Calculated properties

Compound, Space group, Case, Method, Remark, Result, expt.
boron arsenide, P-6m2, -, GLLB-SC, -, calculated smallest direct gap 1.158 eV, "BAs (zinc blende, F-43m): smallest direct gap = 4.12 eV (300 K, spectroscopic ellipsometry)"
β-zinc pyrovanadate, C2/m, -2.4% [100] uniaxial strain, r2SCAN, -, lattice constant a 6.343 angstrom; cell parameter along the b axis 8.571 angstrom; lattice constant c 4.997 angstrom; theoretical density 4.330 g/cm3; ⟨dNN⟩ 1.773 angstrom; minimum first-shell coordination distance d_min of V 1.703 angstrom, -
hexagonal NiCoP, -, -, PBEsol, -, atomic volume 10.4 Å3/atom, -
Al2GeSiO7, Cm, biaxially strained by +1% in the (001) plane, rigid-ion Morse (force field), -, E_strain 2.192 meV/atom; ⟨σ∥⟩ (tension positive) 3.364 GPa, -
gallium niobate, P-4m2, -, LDA, doubtful, effective mass of electrons 0.69 m₀, -
ordered Sn0.5Si0.5O2, Pmmm, under 5 GPa, HSE06@PBE, -, calculated smallest direct gap 3.565 eV, -
V2NbTa2C5, Cm, +3.6% shear strain between [100] and [010], PBE, -, ⟨dNN⟩ 2.108 angstrom; minimum first-shell coordination distance d_min of Ta 2.102 angstrom; longest center-to-vertex distance in the Ta coordination polyhedron 2.315 angstrom, -
Na2Be3S4, P-6m2, "+2.4% biaxial strain in the (0001) plane, other dimensions held", PBEsol, -, static dielectric constant ε0 7.2, -
YScSn, I4/mmm, -, PBE, without LO-TO splitting, highest-frequency Γ mode without LO–TO splitting 221 cm⁻¹, -
vanadium disulfide, -, "2D slab, under an in-plane biaxial strain of -1.2%", MACE-MPA-0 (machine-learned potential), -, E_strain 2.313 meV/atom; mean normal membrane stress (tension positive) -1.073 N/m, -
AgW3, P2/m, -, PET-OMAD-S (machine-learned potential), -, Hill shear modulus 72.15 GPa; modulus of elasticity (Hill average) 197.9 GPa, -
Sn4GeC3, P-43m, -, PET-MAD-S 1.6 (machine-learned potential), -, formation energy per atom 0.77 eV/atom, -